How well do first-principles methods describe C5H12N2O3 (P2/c)?

Volume. Calculations give 8.03 Å³/atom with r²SCAN+rVV10. Measurements give 8.53 Å³/atom (100 K, diffraction).